Simulation summary

With r2SCAN meta-GGA, we obtain for K2PdO2 [Immm] (remark: without LO-TO splitting) a highest phonon wavenumber at q = 0 (without LO–TO splitting) of 520 cm⁻¹.

Calculations on Zr3Pt4Sb4 [I-42m] with r2SCAN meta-GGA (remark: without LO-TO splitting) yield a highest phonon wavenumber at q = 0 (without LO–TO splitting) of 232 cm⁻¹.

Calculations on AuF3 [R-3c] with r2SCAN meta-GGA (remark: without LO-TO splitting) yield a highest phonon wavenumber at q = 0 (without LO–TO splitting) of 518 cm⁻¹.

With r2SCAN meta-GGA, we obtain for CaCuF$_{5}$ [C2/c, No. 15] (remark: without LO-TO splitting) a highest phonon wavenumber at q = 0 (without LO–TO splitting) of 584 cm⁻¹.

Calculations on AgDySe$_{2}$ [I4$_{1}$md, No. 109] with r2SCAN meta-GGA (remark: has imaginary modes; without LO-TO splitting) yield a highest phonon wavenumber at q = 0 (without LO–TO splitting) of 186 cm⁻¹.

Calculations on KTb2CuS4 [Cmcm] with r2SCAN meta-GGA (remark: without LO-TO splitting) yield a highest phonon wavenumber at q = 0 (without LO–TO splitting) of 331 cm⁻¹.

Calculations on In5Bi3 [I4/mcm] with r²SCAN+rVV10 (remark: without LO-TO splitting) yield a highest phonon wavenumber at q = 0 (without LO–TO splitting) of 105 cm⁻¹.

Calculations on RhSr$_{2}$ [Fm$\bar{3}$m, No. 225] with r2SCAN meta-GGA (remark: has imaginary modes; without LO-TO splitting) yield a highest phonon wavenumber at q = 0 (without LO–TO splitting) of 123 cm⁻¹.

Calculations on monoclinic MnCO3 [No. 13] with r²SCAN+U (remark: without LO-TO splitting) yield a highest phonon wavenumber at q = 0 (without LO–TO splitting) of 1457 cm⁻¹. In the lab, MnCO3 (rhodochrosite (calcite type), R-3c) shows a highest zone-centre phonon of 1419 cm⁻¹ (300 K, Raman spectroscopy).

With r2SCAN meta-GGA, we obtain for AgNbO$_{3}$ (silver niobate) [Cmcm, No. 63] (remark: has imaginary modes; without LO-TO splitting) a highest phonon wavenumber at q = 0 (without LO–TO splitting) of 889 cm⁻¹.

With r2SCAN meta-GGA, we obtain for Sr2Pt3O8 [R-3m] (remark: without LO-TO splitting) a highest phonon wavenumber at q = 0 (without LO–TO splitting) of 620 cm⁻¹.

Calculations on Ga$_{3}$LaO$_{7}$Sr [Cmm2, No. 35] with r2SCAN meta-GGA (remark: without LO-TO splitting) yield a highest phonon wavenumber at q = 0 (without LO–TO splitting) of 810 cm⁻¹.

Calculations on F$_{6}$InTa [R$\bar{3}$m, No. 166] with r2SCAN meta-GGA (remark: has imaginary modes; without LO-TO splitting) yield a highest phonon wavenumber at q = 0 (without LO–TO splitting) of 684 cm⁻¹.

Calculations on Cu$_{2}$InSc$_{2}$ [P4/mbm, No. 127] with r2SCAN meta-GGA (remark: has imaginary modes; without LO-TO splitting) yield a highest phonon wavenumber at q = 0 (without LO–TO splitting) of 245 cm⁻¹.

With r2SCAN meta-GGA, we obtain for Ga$_{3}$Zr$_{2}$ [Fdd2, No. 43] (remark: without LO-TO splitting) a highest phonon wavenumber at q = 0 (without LO–TO splitting) of 247 cm⁻¹.

Calculations on AlCuSe$_{4}$Zn$_{2}$ [I$\bar{4}$2m, No. 121] with r2SCAN meta-GGA (remark: without LO-TO splitting) yield a highest phonon wavenumber at q = 0 (without LO–TO splitting) of 350 cm⁻¹.